r²SCAN predicts that Mg3PdO2(BO3)2 (C2/m) has a volume per atom of 9.7 Å³ per atom.
r²SCAN predicts that Na2Ga2GeS6 (Fdd2) has a volume per atom of 23.7 Å³ per atom. When it is measured, the volume is 23.31 Å³/atom (293 K, diffraction).
r2SCAN+rVV10 gives Ag2HgSnTe2Se2 (C2) a volume per atom of 30.2 Å³ per atom.
r²SCAN predicts that dehydrated dioptase (CuSiO3) has a volume per atom of 15.6 Å³ per atom. As measured, it has a volume of 15.50 Å³/atom (diffraction).
r2SCAN+U gives BaMn2O3 (Immm) a volume per atom of 14.2 Å³ per atom. In experiments on it, the volume is 14.23 Å³/atom (diffraction).
r2SCAN+rVV10 gives CaHAsO4·2H2O (Cc) a volume per atom of 9.7 Å³ per atom. When it is measured, the volume is 10.11 Å³/atom (diffraction).
r2SCAN+U gives Ba3Hf2MoO9 (C2/m) a volume per atom of 14.3 Å³ per atom.
r2SCAN+U predicts that CaVSi2O6 (C2/c) has a volume per atom of 11.3 Å³ per atom.
r2SCAN+U gives NaFe(SO4)2 (C2/m) a volume per atom of 12.3 Å³ per atom.
r²SCAN gives NaHF2 (R-3m) a volume per atom of 11.6 Å³ per atom. In experiments on NaHF2 (R-3m), the volume is 11.98 Å³/atom (diffraction).
r2SCAN+rVV10 predicts that BaIn2Te4 (Cccm) has a volume per atom of 37.8 Å³ per atom.
r²SCAN gives HfZrGa (Fmmm) a volume per atom of 19.9 Å³ per atom.
r²SCAN predicts that CeRu4As12 (Im-3) has a volume per atom of 18.2 Å³ per atom.
r²SCAN predicts that MgSiF6 (R-3) has a volume per atom of 11.2 Å³ per atom.
r²SCAN gives Ba3SrTa2O9 (P-3m1) a volume per atom of 15.5 Å³ per atom. When Ba3SrTa2O9 (P63/mmc) is measured, the volume is 16.34 Å³/atom (diffraction).
r²SCAN predicts that FeGa2Se4 (I-4) has a volume per atom of 24.4 Å³ per atom.
r²SCAN predicts that spinel CuIr2S4 has a volume per atom of 17.1 Å³ per atom. Measurements on it find a volume of 17.05 Å³/atom (295 K, diffraction).
r²SCAN gives Li4NbO4 (I4/m) a volume per atom of 10.6 Å³ per atom.
r²SCAN gives anti-K2NiF4-type Ca4P2O a volume per atom of 21.6 Å³ per atom.
r2SCAN+U predicts that Gd2V2O7 (P-1) has a volume per atom of 13.0 Å³ per atom.
r²SCAN gives pyrite-type RuS2 (Pa-3) a volume per atom of 14.9 Å³ per atom. When RuS2 (Pa-3) is measured, the volume is 14.72 Å³/atom (diffraction).
r²SCAN predicts that Ag3BiSe4 (C2/m) has a volume per atom of 23.3 Å³ per atom.
r2SCAN+U gives huntite-type TbFe3(BO3)4 a volume per atom of 10.0 Å³ per atom.
r²SCAN predicts that ScP3O9 (Cc) has a volume per atom of 13.3 Å³ per atom. In the lab, ScP3O9 (I-43d) shows a volume of 14.33 Å³/atom (diffraction).